Computed values

Q: What does r²SCAN+D3(BJ) give for Cd2Zn3Se5 (cadmium zinc selenide) in I-4m2 (+1.2% (001) biaxial strain)?
A: The hole effective mass (harmonic mean over directions) is 0.295 m0, the strain energy is 1.356 meV/atom and the ⟨σ∥⟩ (tension positive) is 0.724 GPa.

Task: estimate the PBEsol result for HfGe (hafnium germanide) in Pnma.
Answer: density of states within about 0.4 eV of the Fermi energy 0.278 states/eV per atom, polycrystalline shear modulus in the Voigt-Reuss-Hill approximation 74.18 GPa, Young's modulus E in the Hill approximation 189.1 GPa, ν (Hill average) 0.275, longitudinal wave velocity of the polycrystalline aggregate 4.519 km/s and speed of sound (shear waves, polycrystal) 2.517 km/s

Task: estimate the PBEsol result for TlNbF8 (thallium niobium fluoride) in Amm2 (remark: without LO-TO splitting).
Answer: maximum zone-center phonon frequency (no LO-TO splitting) 709 cm⁻¹

Task: estimate the Stillinger-Weber (force field) result for Cd6S2SeTe3 in P3m1.
Answer: V/N 29.7 Å³/atom

Task: estimate the PBEsol result for Ti5Te4 in I4/m.
Answer: ΔEf -0.75 eV atom⁻¹

Q: What does HSE06 give for zinc silicate-V (+3% (001) biaxial strain)?
A: The unit-cell parameter a is 5.925 Å, the lattice parameter b is 11.87 Å, the lattice parameter c is 8.143 Å, the ρ is 5.169 g cm⁻³, the mean nearest-neighbour (NN) spacing is 1.795 Å and the minimum first-shell distance around Si is 1.640 Å.
In experiments on Zn2SiO4 (Imma), a = 5.74, b = 11.507, c = 8.396 Å (diffraction, on the paper's own axes). In experiments on unstrained Zn2SiO4 (beta (modified spinel), Imma), the density is 5.34 g/cm³.

Q: What does PBEsol give for Sn6Pb5Si5 (tin lead silicide) in P3m1?
A: The ΔEf is 0.29 eV atom⁻¹.

Q: What does PBEsol give for MgPb4S4Se in R3m (remark: doubtful: the gap is so narrow that the bands may be inverted)?
A: The hole effective mass (harmonic mean over directions) is 0.136 m0.

Task: estimate the PBEsol+DMFT result for intermetallic Ni2Cu in P-3m1 (-1.5% (0001) biaxial strain).
Answer: theoretical E_gap 0.00 eV

Q: What does rev-vdW-DF2 give for Hg2CaGe (mercury calcium germanide) in Fm-3m (remark: doubtful: the cell is unstable against strain in DFT)?
A: The C11 is 46.55 GPa, the C12 is 52.14 GPa and the C44 is 17.53 GPa.

Task: estimate the HSEsol result for Sr2LuAsO6 in C2/m.
Answer: theoretical E_gap 5.40 eV

Q: What does LDA give for CsScSe2 (cesium scandium selenide) in C2/c?
A: The conduction-band effective mass is 1.51 m0.

Task: estimate the HSE06+D3 result for PSe2 in C2.
Answer: V/N 27.6 Å³/atom

Task: estimate the r²SCAN result for ZrFe5B2 (zirconium iron boride) in Immm.
Answer: density of states within about 0.2 eV of the Fermi energy 0.335 states/eV per atom, degree of spin polarisation around EF 2.31 % and largest atomic spin magnetic moment 2.422 μB

Task: estimate the HSE06 result for Mg3Pd4Pb2 in P-3m1.
Answer: theoretical E_gap 0.00 eV

Task: estimate the PET-OMat-S (machine-learned potential) result for Ba2Pd3P3 in Immm.
Answer: ΔEf -0.84 eV atom⁻¹

Task: estimate the HSE06 result for HfZr2VN4 (hafnium zirconium vanadium nitride) in C2 (ferromagnetically ordered).
Answer: V/N 11.3 Å³/atom

Task: estimate the PBEsol result for Cs4TaSb3N8 in P-4 (remark: doubtful).
Answer: conduction-band effective mass 0.71 m0

Q: What does PBEsol give for TlTaO4 (thallium tantalum oxide) in P2/c (remark: doubtful)?
A: The hole effective mass (harmonic mean over directions) is 0.946 m0.

Task: estimate the PBEsol result for intermetallic LaPdSn2 in P4/nmm.
Answer: density of states within about 0.2 eV of the Fermi energy 0.670 states/eV per atom

Q: What does PBEsol give for intermetallic Fe4CoPd2Ni in P4/mmm?
A: The V/N is 12.0 Å³/atom.

Q: What does MACE-MPA-0 (machine-learned potential) give for intermetallic MgNbCo4Ga2 in P4/mmm?
A: The C44 is 104.7 GPa, the ν (Hill average) is 0.289, the longitudinal wave velocity of the polycrystalline aggregate is 5.571 km/s, the speed of sound (shear waves, polycrystal) is 3.033 km/s and the θD from elastic constants is 429.4 K.

Q: What does HSE06 give for AgFe2GaTe4 (silver iron gallium telluride) in Fmm2 (remark: not the ground state; doubtful)?
A: The theoretical E_gap is 0.73 eV.

Q: What does HSE06 give for ZnCdSn4O6 (zinc cadmium tin oxide) in Pm?
A: The theoretical smallest direct gap is 1.964 eV.